Calculated properties

Compound & Space group & System & Theory & Remark & Result & experiment \\
\hline
hexagonal close-packed Li & - & uniaxial [11$\bar{2}$0] strain of -1% & MEAM (force field) & without LO-TO splitting & highest optical phonon frequency at Γ 253 cm⁻¹ & - \\
MgSnN2 & R3m & - & PBE & without LO-TO splitting & highest optical phonon frequency at Γ 647 cm⁻¹ & - \\
InAuCs$_2$Br$_6$ & I4/mmm, tetragonal & using the Cs$_2$AgInBr$_6$ cell parameters & PBE & - & lowest zone-center optical phonon frequency (negative if imaginary) 11.04 cm⁻¹ & - \\
Ru$_4$GeV & P$\bar{6}$, hexagonal & - & PBE & - & volume 15 Å³/atom & - \\
Ta5Nb & P2/m & -2.4% uniaxial strain along [001] & revPBE & - & computed E$_g$ 0.0 eV & - \\
MgN$_2$ & I4/mmm, tetragonal & - & LDA & - & computed E$_g$ 0.0 eV & - \\
Ga$_2$In$_4$Sb$_3$As$_3$ & P$\bar{4}$m2, tetragonal & uniaxial [110] strain of +2% & PBE & - & lattice constant a 4.461 Å; length of lattice vector c 18.77 Å; mass per unit volume 5.288 g/cc; avg. NN distance r$_{NN}$ 2.676 Å; minimum first-shell coordination distance d$_{min}$ of Sb 2.697 Å; maximum first-shell bond length around antimony 2.833 Å & - \\
hexagonal GaS & - & relaxed from P63/mmc & HSE06@PBE & - & computed E$_g$ 2.3 eV & band gap = 2.62 eV (beta, hexagonal layered, single crystal, 10 K, optical transmission) \\
Cu$_2$Se & Pn$\bar{3}$m, cubic & - & WC & - & electron effective mass m* 0.32 m_e & - \\
AuFeV2O7 & C2 & - & PBE & - & lattice constant a 7.270 Å; unit-cell edge length b 8.253 Å; length of lattice vector c 5.097 Å; mass per unit volume 5.285 g/cc; avg. NN distance r$_{NN}$ 1.784 Å; lattice angle β of the conventional cell 106.5 deg & - \\
Al$_3$CuHf$_2$ & Cm, monoclinic & biaxial ε$_∥$ = -1%, (001) plane & PET-MAD-S 1.6 (machine-learned potential) & - & volume 16 Å³/atom & - \\
ordered Cd$_{0.5}$Hg$_{0.5}$Se & R3m, rhombohedral & - & SevenNet-l3i5 (machine-learned potential) & - & enthalpy of formation -0.4 eV atom⁻¹ & - \\
ScYN$_2$ & C2/m, monoclinic & uniaxial [100] strain of -0.8% & SevenNet-0 (machine-learned potential) & without LO-TO splitting & highest optical phonon frequency at Γ 612 cm⁻¹ & - \\
InKP$_2$O$_7$ & C2, monoclinic & - & r2SCAN & - & computed E$_g$ 4.7 eV & - \\
YSi$_2$TaO$_8$ & I$\bar{4}$m2, tetragonal & uniaxial [100] strain of -2% & SevenNet-l3i5 (machine-learned potential) & - & volume 11 Å³/atom & - \\
ordered Mg$_{0.25}$Cd$_{0.5}$Zn$_{0.25}$O & Amm2, orthorhombic & - & PBEsol & - & computed minimum direct band gap 0.352 eV & - \\